First-principles data

Co3Al2GeO8 in Imm2; DFT-LDA; largest on-site spin moment: 2.301 μB
Fe2O3 (iron sesquioxide) in R-3c, (0001) surface plane, t_film = 4.4 Å; HSEsol; largest on-site spin moment: 3.530 μB
eitelite Na2MgC2O6, N_O defect, 1 of 24 replaced; DFT (r2SCAN) (remark: doubtful); largest on-site spin moment: 0.376 μB
AuCu3-type NdPt3, (111) surface plane, t_film = 4.7 Å; DFT (PBEsol); largest on-site spin moment: 2.925 μB
ordered Sn0.25Ge0.25Si0.5CrSe3, 2D sheet; DFT-LDA; largest on-site spin moment: 3.392 μB
WTi3O8 in Cmmm, Bi substituting for Ti (site 1 of 2), 1 in 6; DFT (PBE); largest on-site spin moment: 0.356 μB
NiBr2 in R-3m; r²SCAN+rVV10; largest on-site spin moment: 1.536 μB [experiment: ordered moment 2 μB (for Ni)]
Co1 Fe1 in R-3m, (11-20) surface plane, t_film = 5.0 Å; DFT (PBEsol); largest on-site spin moment: 2.883 μB
rutile manganous fluoride; DFT (PBE); largest on-site spin moment: 4.545 μB [experiment: ordered moment 5 μB (rutile, for Mn)]
MnCr2S4 in I41/amd; DFT-LDA (remark: doubtful: the moment doesn't fit the electron count, so bands are partly filled on this k-mesh); largest on-site spin moment: 3.363 μB [experiment: MnCr2S4 (Fd-3m): ordered moment 4.7 μB (powder, for Mn, 4.2 K, neutron diffraction)]
VOCl (vanadium oxymonochloride) in Pmmn; r²SCAN+rVV10; largest on-site spin moment: 1.869 μB [experiment: ordered moment 1.3 μB (for V, 2 K, neutron powder diffraction)]
defect chalcopyrite cadmium selenogallate, neutral V_Ga defect (site 1 of 2), calculated in a cell of 35 atoms; PBEsol+D3; largest on-site spin moment: 0.427 μB